cubic KBH₄ (F4̄3m, #216) / GW (G0W0 from PBE) / calculated minimum direct band gap 9.627 eV
CdSnPbBr₆ (P312, #149), external pressure of 8 GPa / HSE06@PBE / calculated minimum direct band gap 1.721 eV
ordered In₀.₇₅Al₀.₂₅P (P4̄3m, #215) / PBE0@PBE / calculated energy gap 2.5 eV; vs experimental value: In0.75Al0.25P (alloy, P63mc): band gap 2.05 eV (nanostructure, 300 K, cathodoluminescence)
Li2TaNbO6 (R-3), +2% biaxial strain in the (0001) plane / GGA-PBEsol / ΔE vs. the undeformed cell 5.817 meV per atom / average in-plane stress (tensile positive) 4.649 GPa
NbSnO₄ (Cmmm, #65), external pressure of 6 GPa / GGA-PBEsol / near-Fermi-level density of states (DOS, window half-width ≈ 0.2 eV) 0.262 states/eV per atom
La₂LuAlO₆ (P6̄m2, #187) / r²SCAN / E_form -3.6 eV atom⁻¹
NiAg (R3̄m, #166), external pressure of 1.5 GPa / AM05 / calculated energy gap 0.0 eV
4H-SiC, (0001) biaxial strain, ε = +2% / HSE06@PBE / calculated minimum direct band gap 4.341 eV; vs experimental value: unstrained SiC (3C, F-43m): smallest direct gap 6.0 eV (298 K)
Hf₃RuN₄ (R3̄m, #166) / PET-OMat-S (machine-learned potential) (remark: without LO-TO splitting) / ω_max(Γ) 560 cm^-1
Na5LiS6 (Amm2), at 0.5 GPa / GGA-PBE / longest Na–neighbour distance in the first coordination sphere 2.950 Å / relative volume variation -1.790 %
AlCu (P-6m2), -1% uniaxial strain along [1-100] / GGA-PBEsol / near-Fermi-level density of states (DOS, window half-width ≈ 0.2 eV) 0.245 states/eV per atom / average Fermi velocity 8.145 10⁵ m/s / ΔE vs. the undeformed cell 0.968 meV per atom / uniaxial tensile stress (negative in compression) -1.281 GPa
ThZn₂ (P6/mmm, #191), [11̄00]–[112̄0] shear strain: +2.4% / GGA-PBEsol (remark: doubtful) / average Fermi velocity 3.635 10⁵ m/s
La₄Zr₃O₁₂ (R3̄, #148) / MACE-MPA-0 (machine-learned potential) / lowest zone-center optical phonon frequency (negative if imaginary) 58.28 cm^-1
ordered Si₀.₅Sn₀.₅ (Pmma, #51) / GGA-PBEsol / G_VRH 33.26 GPa / Young's modulus (Voigt–Reuss–Hill average) 84.27 GPa / νH 0.267 / Vickers hardness predicted by an empirical model 5.022 GPa / longitudinal acoustic velocity (polycrystalline average) 4.785 km s⁻¹ / vt (polycrystal) 2.698 km s⁻¹
CdO (F-43m) / GGA-PBEsol / volume 16 Å³ per atom; vs experimental value: CdO (Fm-3m): volume 12.94 Å³/atom (diffraction)
ordered NbWSe₂.₅Te₁.₅ (P3m1, #156) / LDA (VWN) / near-Fermi-level density of states (DOS, window half-width ≈ 0.4 eV) 0.433 states/eV per atom
δ-MoN (P63mc), +1% biaxial strain in the (0001) plane, other dimensions held / MACE-MPA-0 (machine-learned potential) / ΔE vs. the undeformed cell 4.270 meV per atom / average in-plane stress (tensile positive) 6.717 GPa
WRuCo₆ (P6̄m2, #187) / GGA-PBEsol / volume 11 Å³ per atom
InB₃P₄ (P4̄3m, #215) / LDA / E_form 0.0 eV atom⁻¹
Cs₂Te (Fdd2, #43) / GGA-PBEsol / D_calc 4.085 g/cm³ / mean distance to the closest neighbouring atom 3.695 Å / a-axis lattice constant 11.22 Å / b 19.93 Å / c-axis lattice parameter 5.719 Å / shortest distance between cesium and a neighbouring atom 3.695 Å; vs experimental value: Cs2Te (Pnma): density 4.3 g/cm³ (pycnometric)
ilmenite-type AgSbO₃ / GGA-PBE (remark: doubtful: it includes the strain energy of another functional's geometry) / E_form -0.7 eV atom⁻¹
TaNbAsP (Imm2), +2.4% biaxial strain in the (001) plane / rSCAN (remark: doubtful) / average Fermi velocity 3.330 10⁵ m/s
Hf2Zr3NbN6 (P3m1) / PET-OMAD-S (machine-learned potential) / E_form -1.8 eV atom⁻¹
ordered Ta₀.₅Nb₀.₅Si (R3̄m, #166), external pressure of 10 GPa / GGA-PBEsol / calculated energy gap 0.0 eV
anatase TiO2 (I41/amd), +3% biaxial strain in the (001) plane, other dimensions held / GGA-PBE (remark: without LO-TO splitting) / ω_max(Γ) 530 cm^-1; vs experimental value: unstrained TiO2 (anatase, I41/amd): highest zone-centre phonon 639 cm⁻¹ (powder, Raman)
beta-WSi₂ / PW91 / calculated energy gap 0.0 eV; vs experimental value: WSi2 (hexagonal, P6222): band gap 0.4 eV (film, from temperature dependence of resistivity, resistivity versus temperature)
Ta2WMoS8 (Pmm2) / LDA / E_form -1.2 eV atom⁻¹
SnSiO4 (Pc), +4.5% biaxial strain in the (001) plane, other dimensions held / GGA-PBEsol / electron effective mass 0.62 mₑ
TaSnSe4 (P-3m1), -1.5% biaxial strain in the (0001) plane / optB88-vdW / near-Fermi-level density of states (DOS, window half-width ≈ 0.2 eV) 0.373 states/eV per atom / ΔE vs. the undeformed cell 4.751 meV per atom / average in-plane stress (tensile positive) -2.167 GPa
SnSiC2 (R3m) / PET-OMat-S (machine-learned potential) / lowest zone-center optical phonon frequency (negative if imaginary) 175.8 cm^-1
AgNbS₃ (R3, #146), R3-type order, 50% pairs of dissimilar atoms / GGA-PBEsol (remark: doubtful: the gap is so narrow that the bands may be inverted) / electron effective mass 0.76 mₑ
SiGa (I4̄m2, #119) / LAK / near-Fermi-level density of states (DOS, window half-width ≈ 0.2 eV) 0.403 states/eV per atom / average Fermi velocity 11.69 10⁵ m/s